First-principles data

compound  symmetry  case  functional  remark  result  experiment
B2 CoAl  -  under uniaxial strain of +2.25% in the [110] direction, other dimensions fixed  SevenNet-l3i5 (machine-learned potential)  without LO-TO splitting  maximum zone-center phonon frequency (no LO-TO splitting) 304 1/cm  -
rock-salt SiC  -  -  DFT-r2SCAN  -  density of states N(E) averaged over approximately E<sub>F</sub> ± 0.2 eV 0.098 states/eV per atom; energy relative to wurtzite 830.1 meV atom⁻¹  -
KSnP  P6<sub>3</sub>mc  -  DFT-PBEsol  -  C<sub>13</sub> 15.83 GPa; C<sub>33</sub> 47.55 GPa; C<sub>44</sub> 17.04 GPa; isotropic Poisson ratio (VRH) 0.237; longitudinal sound speed in the polycrystalline material 4.006 km/s; transverse elastic wave velocity in the polycrystal 2.353 km/s  -
rock-salt LaS  -  -  MACE-MPA-0 (machine-learned potential)  -  V/N 25.4 Å^3/atom  volume = 25.08 Å³/atom (diffraction)
wurtzite CdTe  P6<sub>3</sub>mc  -  optB88-vdW  -  V/N 36.2 Å^3/atom  CdTe (F-43m): volume = 34.01 Å³/atom (diffraction)
NaNGeO  R3m  -  DFT-PBE  -  calculated energy band gap 0.43 eV  -
BaSb<sub>2</sub>O<sub>6</sub>  P-31m  -  PET-OMat-S (machine-learned potential)  -  V/N 16.4 Å^3/atom  volume = 15.59 Å³/atom (294 K, diffraction)
orthorhombic Ca2Si  Pnma  -  DFT-PBEsol  -  mass density 2.256 g cm⁻³; nearest-neighbor distance averaged over all atoms 2.997 Å; unit-cell parameter a 7.457 Å; unit-cell parameter b 4.786 Å; c 8.931 Å; average first-shell bond length around the Ca site 3.057 Å  density = 2.17 g/cm³ (PbCl2 type), a = 7.691, b = 4.817, c = 9.048 Å (powder, diffraction, on the paper's own axes)
MgCdTe<sub>2</sub>  P-4m2  -  DFT-PBEsol  -  orientationally averaged effective hole mass (harmonic average) 0.278 m_0; shear modulus (VRH average) 12.70 GPa; Hill-averaged Young's modulus 34.34 GPa; C<sub>11</sub> 60.21 GPa; C<sub>12</sub> 23.71 GPa  -
KTiS<sub>2</sub>  P-3m1  -  DFT-r2SCAN  -  orientation-averaged ρλ product 17.43 10⁻¹⁶ Ω m²; bulk resistivity × MFP, basal plane 11.94 10⁻¹⁶ Ω m²; ρ<sub>0λ</sub> along c 216.1 10⁻¹⁶ Ω m²; isotropic Poisson ratio (VRH) 0.248; longitudinal sound speed in the polycrystalline material 6.045 km/s; transverse elastic wave velocity in the polycrystal 3.500 km/s  -
NbVIr<sub>6</sub>  Fm-3m  -  DFT-PBEsol  -  formation enthalpy -0.55 eV/atom  -
rock-salt ScP  Fm-3m  -  DFT-PBEsol  -  room-temperature resistivity 12.1 micro-ohm cm  -